First-principles data

Q: What does r2SCAN meta-GGA give for orthorhombic Rb2SrBeH6 (#36)?
A: The computed E_gap is 4.0 eV.

Task: estimate the DD-RSH-CAM with spin-orbit coupling result for scheelite-type YAsO4 (I41/a).
Answer: computed E_gap 7.8 eV

Q: What does HSE06 hybrid DFT give for tetragonal NbWB2 (#109)?
A: The computed E_gap is 0.0 eV.

Task: estimate the HSE06 hybrid DFT result for orthorhombic Be2SiO4 (#31).
Answer: computed E_gap 8.1 eV
As measured, Be2SiO4 (R-3) has a band gap of 8.5 eV (single crystal, 300 K, estimate from VUV reflection and luminescence excitation spectra).